| compound | symmetry | case | method | atomic volume [Å³/atom] | experiment |
|---|---|---|---|---|---|
| rhombohedral RhAl3S6 | R-3 | - | PBEsol | 17.2 | - |
| cubic BaSrNb2O6 | Fm-3m | at a pressure of 5 GPa | HSE06 | 13.0 | - |
| PbMgSSe | P-4m2 | - | HISS+SOC | 30.3 | - |
| tetragonal AuLiCu2 | P4/mmm | - | r2SCAN | 13.0 | - |
| monoclinic Sr2SnPbSi | Pm | - | PBEsol | 30.1 | - |
| layered LiMoO2 | R-3m | at 2 GPa | vdW-DF3-opt1 | 8.8 | - |
| tetragonal Pt2CuAl | P4/mmm | - | HSE06 | 13.8 | - |
| anatase titanium dioxide | I4_1/amd | under uniaxial strain of +0.75% in the [100] direction | Buckingham (force field) | 11.4 | unstrained TiO2 (I41/amd): volume 11.17 Å³/atom (diffraction) |
| monoclinic LiNb3O8 (lithium triniobate) | Cm | at a pressure of 2 GPa | PBEsol | 13.0 | LiNb3O8 (P21/c) at ambient pressure: volume 11.39 Å³/atom (diffraction) |
| orthorhombic InGaPAs | P222_1 | - | PBEsol | 24.0 | - |
| FrAgCu2Se2 | C2/m | +2% biaxial strain in the (010) plane | PBEsol | 31.6 | - |
| HgZn3Se3Te | R3m | - | r2SCAN | 25.7 | - |